[r2SCAN+U] CrOF (Pmn2_1): formation enthalpy = -2.62 eV/atom
[r2SCAN] Sr3Ge4O5Se6 (Cm): magnetic moment per atom = 0.00 Bohr magnetons per atom
[r2SCAN+U] Li3Mn2O5 (P-1): max. atomic moment = 3.26 μB, μ_0M = 0.00 T, energy of the lowest non-ferromagnetic order relative to the ferromagnetic state = -9.6 meV per magnetic atom
[HSE06] Ca2PbO4 (Pbam): calculated smallest valence-to-conduction band separation at the same k-point = 3.02 eV
[PBE] parkerite-type Ni3Bi2Se2: average volume per atom = 19.9 Å3/atom; vs lab value: volume 19.37 Å³/atom (diffraction)
[r2SCAN] Ca2Mn3Sb2O12 (R-3): volumetric mass density = 5.14 g/cm3, energy relative to competing phases = 64 meV/atom, crystal binding energy relative to isolated atoms = 4.96 eV/atom
[PBEsol+DMFT at 600 K] Sr2CrRuO6 (R-3), double counting: following, kelvin: 600: magnetic-ion contribution to the states at the poorer edge of the DMFT gap (0 if there is no gap or a wide band sets it) = 33 %
[r2SCAN] KZnCrO3 (R3m) (remark: the magnetic order is undecided): max. atomic moment = 2.50 μB, μ_0M = 0.00 T, energy of the lowest non-ferromagnetic order relative to the ferromagnetic state = 0.0 meV per magnetic atom